{"formula": "PtSi2O4", "sg": "P2_1/c", "case": "uniaxial strain ε = -2% along [100]", "xc": "r²SCAN+rVV10", "electron effective mass [m_0]": 0.66}
{"formula": "AlGa4Co5", "sg": "P4/mmm", "case": "uniaxial strain ε = +0.75% along [110]", "xc": "DFT-r2SCAN", "unit-cell parameter a [angstrom]": 2.852, "cell length c [angstrom]": 14.13, "theoretical density [g/cc]": 8.678, "mean NN distance [angstrom]": 2.454, "smallest first-neighbour distance of cobalt [angstrom]": 2.450, "maximum first-shell Co–neighbour separation r_max [angstrom]": 2.474}
{"formula": "Sr2ZnPBi", "sg": "P21/m", "xc": "HISS", "calculated lowest direct bandgap [eV]": 1.065, "hole eff. mass (directional harmonic avg.) [m_0]": 0.142}
{"formula": "Sr2VNbO6", "sg": "C2/m", "case": "spins alternating (010) planes", "xc": "DFT-PBEsol", "theoretical density [g/cc]": 5.725, "mean NN distance [angstrom]": 2.091}
{"formula": "Al3Ag4Co", "sg": "Pm", "case": "at the lattice parameters of CoAg4Cu3", "xc": "PBEsol+DMFT", "largest long-lived d-shell local moment in the paramagnetic state [μB]": 0.400, "largest unscreened (instantaneous) d-shell local moment [μB]": 1.389, "quasiparticle mass enhancement factor m*/m_b": 1.437}
{"formula": "YTa7O19 (yttrium heptatantalate)", "sg": "P-6c2", "case": "+1.5% biaxial strain parallel to (0001)", "xc": "DFT-PBEsol", "lowest zone-centre optic mode frequency (negative when imaginary) [cm^-1]": 38.99, "⟨ε_∞⟩": 5.574, "long-wavelength refractive index n_∞ averaged over polarisation directions": 2.361, "birefringence (n_e − n_o)": 0.049}
{"formula": "ZnGa2SnO6", "sg": "R3", "case": "+2% uniaxial strain along [11-20]", "xc": "DFT-PBEsol", "hole eff. mass (directional harmonic avg.) [m_0]": 1.897, "strain energy per atom [meV/atom]": 2.831, "axial stress under uniaxial loading (tensile positive) [GPa]": 4.499}
{"formula": "PdTlCsSe2", "sg": "Imm2", "xc": "DFT-r2SCAN", "electron effective mass [m_0]": 0.61}
{"formula": "Ag6GeSO8", "sg": "I4_1/amd", "xc": "DFT-PBEsol", "cell volume per atom [Å3/atom]": 13.5, "measured": "volume 14.42 Å³/atom (diffraction)"}
{"formula": "MgPb3TeS2Se", "sg": "P1", "case": "at 1.5 GPa", "xc": "PET-MAD-S 1.6 (machine-learned potential)", "cell volume per atom [Å3/atom]": 26.5}
{"formula": "Pt2NbS4Te2", "sg": "C2/m", "case": "at the lattice parameters of VPt2S4Te2", "xc": "rev-vdW-DF2", "density of states N(E) averaged over approximately E_F ± 0.2 eV [states/eV per atom]": 0.569}
{"formula": "NiIrFeV", "sg": "Pmmm", "xc": "MACE-MPA-0 (machine-learned potential)", "lowest zone-centre optic mode frequency (negative when imaginary) [cm^-1]": 146.5}
{"formula": "Cr2TiS6", "sg": "C2/m", "case": "uniaxial strain ε = +1.5% along [010]", "xc": "optB86b-vdW", "total magnetic moment per atom [μ_B/atom]": 0.48}
{"formula": "Al2Mn2Ba", "sg": "I4/mmm", "xc": "MACE-MPA-0 (machine-learned potential)", "remark": "doubtful: it relaxed to a cell whose proportions differ from the given one's by over 8%", "lowest zone-centre optic mode frequency (negative when imaginary) [cm^-1]": 109.8}
{"formula": "CoGe", "sg": "P63/mmc", "case": "started as wurtzite", "xc": "DFT (LDA)", "remark": "doubtful: it includes the strain energy of another functional's geometry", "E − E(C2/m) [meV/atom]": 532.8}
{"formula": "TlI-type tin(II) sulfide", "xc": "rev-vdW-DF2", "cell volume per atom [Å3/atom]": 24.1, "measured": "SnS (Pnma): volume 24.31 Å³/atom (diffraction)"}